Simulation summary

SrZnInGe2 (Imm2) by rSCAN -> calculated band-gap energy 0.00 eV
HfPbGe2O8 (Pmmm), same cell size and shape as HfSnGe2O8 by HSE06 -> calculated band-gap energy 2.57 eV
Ru5RhAl6 (P4/mmm) by HSE06 -> calculated band-gap energy 0.00 eV
diphosphorus trisulfide (P21/c) by HISS -> calculated band-gap energy 3.60 eV
InGaS3 (Cmc21), under uniaxial strain of -3% in the [100] direction, other dimensions fixed by HSE06+D3(BJ) -> calculated band-gap energy 2.99 eV; vs observed: unstrained InGaS3 (P61): band gap = 2.73 eV (imaging spectroscopic ellipsometry)
Sr2ScNbO6 (C2/m), applied [001]–[010] shear of +3.6% by r²SCAN -> calculated band-gap energy 3.52 eV
Mg2Cu3P (R-3m), same cell size and shape as Mg2Cu3As by HISS -> calculated band-gap energy 0.00 eV
K4CdP2 (R-3m) by evGW0@r2SCAN -> calculated band-gap energy 2.10 eV
CGeSi3 (R3m) by AM05 -> calculated band-gap energy 0.00 eV
ZrAuGa (F-43m), +0.75% [001] uniaxial strain by HSE06 -> calculated band-gap energy 0.90 eV
Cs2BaCd2Se4 (C2/m), +3.6% [100] uniaxial strain by rev-vdW-DF2 -> calculated band-gap energy 1.26 eV
CsBe4P3 (P4/mmm), under uniaxial strain of +2% in the [100] direction, other dimensions fixed by GAM -> calculated band-gap energy 0.46 eV